TaZr2TiN4 in P4/mmm; DFT (PBEsol); E_f: -1.68 eV/atom
CsCl-type HgLi; PET-OMAD-S (machine-learned potential); E_f: -0.43 eV/atom [observed: formation enthalpy = -87 kJ/mol (291 K, thermochemical data quoted from Bichowsky and Rossini)]
trigonal C₂HfTa in P-3m1; PET-OMAD-S (machine-learned potential); E_f: -0.42 eV/atom
ScAlN2 in R-3m; PET-OMAD-S (machine-learned potential); E_f: -1.67 eV/atom
NiAg3 in P-6m2; PET-OMat-S (machine-learned potential); E_f: 0.16 eV/atom
tetragonal GaN₂Y in I-42d; PET-OMAD-S (machine-learned potential); E_f: -1.00 eV/atom
TaP in P-6m2; rev-vdW-DF2; E_f: -0.96 eV/atom
hexagonal CaCd₂ in P6/mmm; DFT (PBE); E_f: -0.34 eV/atom
Zr3CN2 in P-3m1; PBEsol+SOC; E_f: -1.63 eV/atom
rhombohedral ordered AlSb₀.₇₅As₀.₂₅ in R3m; SCAN (remark: doubtful: it includes the strain energy of another functional's geometry); E_f: -0.27 eV/atom
ZnSe (zinc monoselenide); DFT (PBEsol); E_f: -0.67 eV/atom [observed: formation enthalpy = -163.2 kJ/mol (298 K)]
ScMgGe in P63/mmc; DFT (PBEsol); E_f: -0.51 eV/atom
antifluorite dirhodium phosphide; DFT (PBEsol); E_f: -0.82 eV/atom
zircon-type scandium(III) phosphate; AM05; E_f: -3.04 eV/atom
K2MgC2O6 in R-3m; WC (remark: doubtful: it includes the strain energy of another functional's geometry); E_f: -1.97 eV/atom
Hg4Te3S in P-43m; DFT (LDA); E_f: -0.16 eV/atom